* PbCd3Se4 [Cm], -2.4% biaxial strain in the (100) plane: DFT (LDA) energy relative to the unstrained structure 7.719 meV per atom, mean in-plane stress σ$_∥$ (positive = tensile) -1.721 GPa
* cubic Laves phase YAl$_2$: DFT-PBE DOS near E$_F$ (about ±0.2 eV) 0.584 states/eV per atom
* Sc2GaAlN4 [R3m], at 6 GPa: PET-OMat-S (machine-learned potential) volume per atom 10.0 Å3/atom
* Si2GeO6 [C2], +3% biaxial strain in the (001) plane: DFT-PBE (remark: doubtful) hole conductivity effective mass (directional harmonic mean) 3.584 m0
* FeCoNi$_2$ intermetallic [Pmma], -1.6% biaxial strain in the (001) plane: DFT-PBEsol largest Co–ligand distance in the first coordination shell 2.498 Å, relative change in the (001) interplanar spacing 1.223 %
* fluorite TiO$_2$: PW91 electron band mass 0.77 m0 [expt.: TiO2 (anatase, I41/amd): electron mass = 1 m_e (approximate)]
* Mn$_2$NiAu intermetallic [P4/mmm]: PET-OMat-S (machine-learned potential) (remark: without LO-TO splitting) top zone-centre optical mode 229 cm-1
* ordered Ga$_{0.6}$Al$_{0.4}$Sb [I$\bar{4}$m2]: DFT-PBE (remark: doubtful: the gap is so narrow that the bands may be inverted) electron band mass 0.02 m0
* Nb$_2$BAs [P6$_3$/mmc], on the lattice of Nb2CAs: DFT (LDA) DOS near E$_F$ (about ±0.2 eV) 0.303 states/eV per atom
* barium tungsten sulfide Ba$_3$WS$_6$ [Fm$\bar{3}$m]: DFT-r2SCAN volume per atom 29.0 Å3/atom
* VReO$_3$F$_2$ [Cmcm]: PBE+U a-axis length 3.613 Å, unit cell dimension b 10.29 Å, lattice constant c 10.12 Å
* Ir, at 5 GPa: DFT-r2SCAN volume per atom 14.1 Å3/atom [expt.: Ir (Fm-3m) at ambient pressure: volume = 14.15 Å³/atom (diffraction)]
* GaAlO3 [Cm], +1.5% uniaxial strain along [100]: DFT-PBE largest Al–ligand distance in the first coordination shell 2.022 Å, mean lateral strain ε$_{lat}$ -0.432 %
* ordered NbS$_{0.5}$Se$_{1.5}$ [P3m1]: PBE+D3(BJ) heat of formation -0.92 eV per atom
* ordered NaCl$_{0.6}$I$_{0.4}$ [C2/m], -0.5% biaxial strain in the (001) plane: HSE06@PBE calculated energy gap 4.36 eV
* lutetium scandium tantalum oxide LuScTa$_2$O$_8$ [P2], -2.25% biaxial strain in the (001) plane: MACE-MPA-0+D3(BJ) (machine-learned potential) volume per atom 11.7 Å3/atom